| formula | space group | experimental value | functional | volume per atom [Å^3/atom] |
|---|---|---|---|---|
| TiTc3 | P4/mmm | - | r2SCAN | 14.5 |
| NbOsSi | Pnma, orthorhombic | - | r2SCAN | 14.9 |
| Cs3CoCl6 | Fm-3m, cubic | - | r²SCAN+rVV10 | 31.5 |
| NaSbO3 | P2/m, monoclinic | NaSbO3 (R-3): volume = 12.92 Å³/atom (diffraction) | r2SCAN | 12.7 |
| Li6Mg5In4Cl20 | I4/mmm, tetragonal | - | r²SCAN+rVV10 | 22.3 |
| LaCu2Al2 | I4/mmm | - | r2SCAN | 18.6 |
| NaAsF6 | I4/m, tetragonal | - | r2SCAN | 15.4 |
| 2H-BaNiO3 | - | volume = 13.20 Å³/atom (diffraction) | r²SCAN+U | 13.2 |
| Sr2BeMoN4 | I-4 | - | PBE | 14.5 |
| LuHf2Ru3Si3 | Amm2, orthorhombic | - | r²SCAN+rVV10 | 15.7 |
| ThIrP | I41md | - | r2SCAN | 20.1 |
| CsAs3O5 | P21/c | - | r²SCAN+rVV10 | 19.2 |